DFT results

- CsMg₄PAs₂ [P4/mmm]: PET-MAD-S 1.6+D3(BJ) (machine-learned potential) bulk elastic modulus 32 GPa
- VCo₃Zn₂ [P4/mmm]: HSE06 (remark: without LO-TO splitting) highest-frequency Γ mode without LO–TO splitting 298 cm-1
- TiNb₂CN₂ [I4/mmm]: r2SCAN a 3.094 angstrom, unit cell dimension c 13.32 angstrom, crystallographic density Dx 7.129 g/cm³, mean distance to the closest neighbouring atom 2.126 angstrom
- NbFe₂In [Fm3̄m], +1% biaxial strain in the (110) plane: r2SCAN energy relative to the unstrained structure 3.429 meV/atom, mean biaxial stress (tension positive) 3.807 GPa
- VCuAl [I4mm], on the lattice of TaCuAl: r2SCAN c-axis resistivity–mean free path product 56.29 10⁻¹⁶ Ω m²
- zirconium silicate [P6₃mc]: r2SCAN crystallographic density Dx 2.172 g/cm³, mean distance to the closest neighbouring atom 1.676 angstrom, a 5.837 angstrom, unit cell dimension c 9.501 angstrom, average nearest-neighbor distance at the 4-coordinate Zr site 1.949 angstrom [lab value: ZrSiO4 (zircon, I41/amd): density = 4.7 g/cm³ (298 K)]
- MgCuP [P6₃mc]: PBEsol (remark: without LO-TO splitting) highest-frequency Γ mode without LO–TO splitting 323 cm-1
- BiSeCl [Pmmn]: LDA lowest optical phonon frequency at Γ (imaginary shown as negative) -54.59 cm-1
- NaCaLaBr₆ [P3], -2.25% biaxial strain in the (11-20) plane: SCAN0 calculated energy band gap 5.95 eV
- BaSr₂As₂ [P3̄m1]: PBEsol (remark: doubtful: two programs disagree under PBEsol) calculated minimum direct band gap 1.377 eV
- ZrTiGeS₆ [P3m1]: rVV10 bulk elastic modulus 41 GPa
- Li₅TlO₄ [P2/m]: TPSS atomic volume 9.9 Å³/atom [lab value: Li5TlO4 (P42/nmc): volume = 10.34 Å³/atom (diffraction)]
- TiPdSi₂ [Pmn2₁]: r2SCAN a 3.876 angstrom, b 5.858 angstrom, unit cell dimension c 5.052 angstrom, crystallographic density Dx 6.093 g/cm³, mean distance to the closest neighbouring atom 2.527 angstrom
- AgCd2AlS4 [I-42m]: PET-MAD-S 1.6 (machine-learned potential) lowest optical phonon frequency at Γ (imaginary shown as negative) 45.46 cm-1, lattice thermal conductivity at 300 K, averaged over x, y and z 2.235 W/(m·K), lattice thermal conductivity κ⊥ (normal to c) at 300 K 2.292 W/(m·K), lattice thermal conductivity κL along c at 300 K 2.119 W/(m·K), mean phonon thermal conductivity κph at 300 K, excluding phonon-isotope scattering 2.247 W/(m·K)
- zinc telluride [F4̄3m]: SOGGA11-X calculated minimum direct band gap 3.954 eV [lab value: band gap = 2.26 eV (bulk)]
- AcAg₂BS₄ [I222]: PET-OMat-S (machine-learned potential) lowest optical phonon frequency at Γ (imaginary shown as negative) 17.98 cm-1